Calculated properties

At the r2SCAN+rVV10 level, ordered As<sub>2</sub>S<sub>1.5</sub>Te<sub>1.5</sub> [C2/m] shows a mean atomic volume of 24.9 Å³/atom.
At the EAM (force field) level, NiCu<sub>3</sub> [R-3m] shows a mean atomic volume of 11.6 Å³/atom.
At the rigid-ion Morse (force field) level, BaZrGe2O7 [Imma] shows a mean atomic volume of 11.9 Å³/atom.
According to GGA-PBEsol, ordered Zr<sub>0.5</sub>Ti<sub>0.5</sub>N [P-6m2] (-1.5% biaxial strain parallel to (0001)) has a mean atomic volume of 10.3 Å³/atom.
As measured, GaAs (F-43m) has a volume of 22.59 Å³/atom (diffraction). At the LDA level, zinc-blende gallium arsenide [F-43m] shows a mean atomic volume of 22.2 Å³/atom.
As measured, Ge (Fd-3m) has a volume of 22.64 Å³/atom (298 K, diffraction). According to optB86b-vdW, hexagonal-diamond germanium [P6<sub>3</sub>/mmc] has a mean atomic volume of 23.9 Å³/atom.
At the GGA-PBEsol level, ScPb<sub>2</sub>NbO<sub>6</sub> [Pmm2] (-2% biaxial strain parallel to (010)) shows a mean atomic volume of 13.3 Å³/atom.
According to GGA-PBE, InAl<sub>2</sub>As<sub>3</sub> [P3m1] has a mean atomic volume of 25.6 Å³/atom.
At the GGA-PBEsol level, AlCo [P4/nmm] shows a mean atomic volume of 12.2 Å³/atom.
At the PET-OMat-S (machine-learned potential) level, LiSb<sub>2</sub> [Cmcm] (-0.75% biaxial strain parallel to (100)) shows a mean atomic volume of 24.5 Å³/atom.
At the r²SCAN level, ordered In<sub>0.5</sub>Ga<sub>0.5</sub>P<sub>0.5</sub>As<sub>0.5</sub> [R3m] (-0.75% strain applied along the [0001] axis) shows a mean atomic volume of 24.2 Å³/atom.
According to MACE-MPA-0 (machine-learned potential), cubic perovskite AgMgF<sub>3</sub> [Pm-3m] has a mean atomic volume of 12.6 Å³/atom.